Compound; Symmetry; System; Theory; Remark; Result; expt.
GdPtBi; P42/mmc; -; SevenNet-0 (machine-learned potential); without LO-TO splitting; top optical phonon 135 cm⁻¹; GdPtBi (F-43m): highest zone-centre phonon 140 cm⁻¹ (single crystal, infrared reflectivity)
tantalum niobium carbide (TaNb2C3); No. 164; -; LDA; -; density of states within about 0.2 eV of the Fermi level 0.320 states/eV per atom; -
hafnium indium nitride (Hf3InN4); No. 221; -; PET-OMat-S (machine-learned potential); -; "longitudinal speed of sound in a polycrystal 5.558 km/s; transverse speed of sound in a polycrystal 3.084 km/s; elastic Debye temperature 445.8 K"; -
molybdenum vanadium rhenium sulfide (Mo2VReS8); No. 25; under biaxial strain of +2.4% in the (010) plane, other dimensions fixed; LDA; -; density of states within about 0.4 eV of the Fermi level 0.369 states/eV per atom; -
defect chalcopyrite cadmium gallium selenide; No. 82; -; WC; -; volume 25.3 Å³ per atom; volume 25.28 Å³/atom (diffraction)
hafnium niobium titanium oxide (HfNb2TiO8); No. 35; -1.5% [001] uniaxial strain; LAK; doubtful: the run may have ended in a false, metastable or unconverged electronic or spin state; "density of states within about 0.4 eV of the Fermi level 0.456 states/eV per atom; spin polarisation near the Fermi level 1.00 %; largest spin moment on one atom 0.220 μB"; -
TiNbNi4Al2; P4/mmm; on the lattice of TiNbRu4Al2; revTPSS; -; density of states within about 0.2 eV of the Fermi level 0.894 states/eV per atom; -
Pd6Ge2Si; No. 174; -1.2% (0001) biaxial strain; r2SCAN; -; "density of states within about 0.2 eV of the Fermi level 0.206 states/eV per atom; energy relative to the unstrained cell 1.570 meV/atom; mean in-plane stress, positive in tension -1.563 GPa"; -
GeSi2O6; No. 5; -; PBE; -; mean electron mass 0.55 electron masses; -
cubic rhenium trioxide; -; +1% (110) biaxial strain; PET-OMat-S (machine-learned potential); without LO-TO splitting; top optical phonon 680 cm⁻¹; -
BaScSiH; P3m1; on the lattice of BaAlSiH; PET-OMat-S (machine-learned potential); without LO-TO splitting; top optical phonon 1074 cm⁻¹; -
WSSe; No. 187; -1% (0001) biaxial strain; PBE+D3(BJ); -; "hole mass (harmonic mean over directions) 0.753 m_e; energy relative to the unstrained cell 3.084 meV/atom; mean in-plane stress, positive in tension -2.692 GPa"; -